Benchmark for cubic perovskite SrNbO3

Lattice constant a
- calculated, GGA-PBE: 4.062 Å
- calculated, r²SCAN: 4.038 Å
- calculated, GGA-PBEsol: 4.018 Å
- expt.: 4.023 Å (cubic perovskite)
- expt.: 4.02 Å (cubic perovskite)